Computed values

compound	symmetry	case	lab value	theory	result
ordered MoS1.75Se0.25	No. 156	nitrogen on the sulfur site (N_S) (site 5 of 7), 14.3% N	-	LDA	computed gap between filled and empty levels 0.000 eV
wurtzite ZnS(11-20) slab	-	7.7 Å film	-	r2SCAN+rVV10	surface energy 0.6 J/m²
altaite (PbTe)	-	-	volume 29.18 Å³/atom (diffraction)	SevenNet-0 (machine-learned potential)	volume 35 Å³ per atom
AlSc2YN4	No. 160	neutral vacant yttrium site (Va_Y), 32-atom cell, from the pure elements	-	SevenNet-0+D3(BJ) (machine-learned potential)	formation energy 6.8 eV